r2SCAN run on δ-Ni2Si finished: volume = 10.7 Å^3/atom; vs experiment: volume = 10.87 Å³/atom (diffraction)